Calculated properties

formula & symmetry & system & method & volume [Å³/atom] & observed \\
\hline
Ta4CoPt6Ge2 & Pbam & - & PBE & 15.9 & - \\
fluorite-type PtSn2 & - & - & PET-MAD-S 1.6 (machine-learned potential) & 22.7 & volume 22.19 Å³/atom (diffraction) \\
hexagonal Hg & P6/mmm & - & LDA & 22.8 & Hg (P21/c): volume 45.13 Å³/atom (diffraction) \\
delta-MoN & P63mc & -1.5% biaxial strain in the (0001) plane & PET-OMAD-S (machine-learned potential) & 9.6 & unstrained MoN (P63mc): volume 10.01 Å³/atom (diffraction) \\
tetragonal Ni2PtCuAl2 & P-4m2 & - & PET-OMat-S (machine-learned potential) & 15.5 & - \\
TaWS2Se2 & P-6m2 & - & PBE+D3(BJ) & 19.3 & - \\
rhombohedral PtNi3Si4 & R3 & - & PET-OMat-S (machine-learned potential) & 12.3 & - \\
BaFe2P2I2 & Immm & spins alternating (110) planes & PBEsol & 26.9 & - \\
tetragonal Ga3P2As & I-4m2 & - & PBE+D4 & 21.1 & - \\
orthorhombic W2MoVS8 & Pmm2 & -2% strain applied along the [001] axis & PBE+D3(BJ) & 16.8 & - \\
tetragonal PdNiSi2 & P4mm & - & r2SCAN & 12.8 & - \\
alpha-LiMgP & - & - & r2SCAN+rVV10 & 17.7 & - \\